DFT results

Within sX-LDA, Br substituting for I (site 2 of 4) in radium iodide (RaI$_4$) (P-1, no. 2) (sublattice concentration 1/24) is found to have a computed widest gap near the Fermi level of 1.939 eV and a computed gap between filled and empty levels of 1.939 eV.
A neutral O vacancy defect (site 1 of 3) in manganese tin oxide (Mn$_4$SnO$_8$) (C2/m, no. 12) (26-atom simulation cell) was studied in HSE06 (remark: not the ground state), where its computed widest gap near the Fermi level equals 2.117 eV, its computed gap between filled and empty levels equals 2.117 eV, its net spin moment of the cell equals 32 μB and its largest spin moment on one atom equals 3.538 μB.
Ba2BiTaO6 (C2/m) was studied in DD-r2SCANH, where its computed widest gap near the Fermi level equals 4.127 eV and its computed gap between filled and empty levels equals 4.127 eV. Measurements on Ba2BiTaO6 (R-3) find a band gap of 3.2 eV (film, 40 nm, optical absorption).
Within HSE06, a neutral Ba vacancy (site 1 of 2) in Ba2SrCaO4 (P2/m) (32-atom cell) is found to have a computed widest gap near the Fermi level of 2.878 eV, a computed gap between filled and empty levels of 1.127 eV, a net spin moment of the cell of 2 μB and a largest spin moment on one atom of 0.494 μB.
Ba substituting for Ca in calcium tin oxide (Ca$_2$SnO$_4$) (Pbam, no. 55) (sublattice concentration 1/8) was studied in DD-RSH-CAM, where its computed widest gap near the Fermi level equals 5.787 eV and its computed gap between filled and empty levels equals 5.787 eV. When undoped Ca2SnO4 (Pbam) is measured, the band gap is 5.05 eV.
Br substituting for S in Cu$_3$VS$_3$Se (R3m, no. 160) (sublattice concentration 1/12) was studied in r2SCANh, where its computed widest gap near the Fermi level equals 1.317 eV, its computed gap between filled and empty levels equals 1.317 eV, its net spin moment of the cell equals 1 μB and its largest spin moment on one atom equals 1.046 μB.
Within PBEsol, Se substituting for F (2-fold site) in a sheet of PtOF$_2$ (sublattice concentration 1/16) (remark: doubtful) is found to have a computed widest gap near the Fermi level of 0.242 eV.
As substituting for Se (site 4 of 6) in magnesium cadmium zinc selenide (MgCd$_3$Zn$_2$Se$_6$) (Cm, no. 8) (sublattice concentration 1/18) was studied in HSE06, where its computed widest gap near the Fermi level equals 1.184 eV, its computed gap between filled and empty levels equals 0.000 eV, its net spin moment of the cell equals 1 μB and its largest spin moment on one atom equals 0.260 μB.